As measured, RuAl (Pm-3m) has a bulk modulus of 208 GPa (polycrystal, experimental column of Table 8). When B2 ruthenium aluminide is calculated with r2SCAN meta-GGA, the bulk modulus is 222 GPa.

When Te7S2 (No. 5) is calculated with r2SCAN+rVV10, the shear modulus is 13 GPa and the Young's modulus is 34 GPa.